C17H17NO5 (P-1, no. 2) / r2SCAN+rVV10 / mean atomic volume: 9.1 Å³/atom
Pb2Cs2Te2Se (C2/m, no. 12) / r2SCAN+rVV10 / mean atomic volume: 43.2 Å³/atom
AlCo2 (P-3m1, no. 164) / DFT (r2SCAN) / mean atomic volume: 11.5 Å³/atom
Sn4PdNi2 (R-3m, no. 166) / DFT (r2SCAN) / mean atomic volume: 19.1 Å³/atom
AuHf (P4/nmm, no. 129) / DFT (r2SCAN) / mean atomic volume: 19.3 Å³/atom
C11b CuZr2 / DFT (r2SCAN) / mean atomic volume: 19.3 Å³/atom; vs experiment: volume 19.33 Å³/atom (diffraction)
Zn3PrAs3 (P63/mmc, no. 194) / DFT (r2SCAN) / mean atomic volume: 22.2 Å³/atom
PuCe2Ba3O9 (P-3m1, no. 164) / DFT (r2SCAN) / mean atomic volume: 17.3 Å³/atom
KLa(CO3)2 (C2/c) / DFT (r2SCAN) / mean atomic volume: 14.4 Å³/atom
Mo2Hg2O7 (P2/c, no. 13) / DFT (r2SCAN) / mean atomic volume: 15.2 Å³/atom
BiCaSr (P4/nmm, no. 129) / r2SCAN+rVV10 / mean atomic volume: 35.4 Å³/atom
C7H16N2O4 (P21, no. 4) / r2SCAN+rVV10 / mean atomic volume: 8.1 Å³/atom
Al6PdMg2 (P-3m1, no. 164) / DFT (r2SCAN) / mean atomic volume: 17.8 Å³/atom
InCo2Ti2 (P4/mbm, no. 127) / DFT (r2SCAN) / mean atomic volume: 14.7 Å³/atom
Au6AgY (C2/m, no. 12) / DFT (r2SCAN) / mean atomic volume: 18.7 Å³/atom
ThLa2LiS5 (Cmc21, no. 36) / DFT (r2SCAN) / mean atomic volume: 23.2 Å³/atom